1. cubic NiP2: DFT (PBEsol) volume 13 A^3/atom [lab value: NiP2 (C2/c): volume 14.50 Å³/atom (diffraction)]
2. Cr3V2 (I4/mmm), +1% biaxial strain in the (110) plane: HSE06 hybrid DFT volume 12 A^3/atom